Simulation summary

Q: What does PET-OMAD-S (machine-learned potential) give for NbTaB2 [Amm2] (+2.25% shear strain between [001] and [100])?
A: The total energy per atom referenced to zero strain is 3.049 meV/atom and the shear stress σs is 3.877 GPa.

Task: estimate the EAM (force field) result for PdCo3 [P-6m2].
Answer: V/N 12.2 Å3/atom

Q: What does HSE06@PBE give for SnSi7C8 [P3m1]?
A: The calculated direct band gap is 3.497 eV.

Q: What does PBE give for Ti4Co7Ge6 [Im-3m] (at 6 GPa)?
A: The V/N is 12.8 Å3/atom.

Task: estimate the r2SCAN result for Nb2TaAsO10 [Pm] (-1% uniaxial strain along [010]).
Answer: me* 0.75 m0

Q: What does PBEsol give for tetragonal perovskite TiPbO3 (+0.8% biaxial strain in the (001) plane)?
A: The V/N is 12.5 Å3/atom.
Measurements on unstrained TiPbO3 (P4mm) find a volume of 12.66 Å³/atom (90 K, diffraction).

Q: What does SevenNet-l3i5 (machine-learned potential) give for Sn3Si [P3m1]?
A: The V/N is 31.9 Å3/atom.

Task: estimate the MACE-MPA-0 (machine-learned potential) result for SnRuSr2O6 [I4/m] (+1% uniaxial strain along [001], other dimensions held).
Answer: total energy per atom referenced to zero strain 0.991 meV/atom and uniaxial stress (+ tensile, − compressive) 2.372 GPa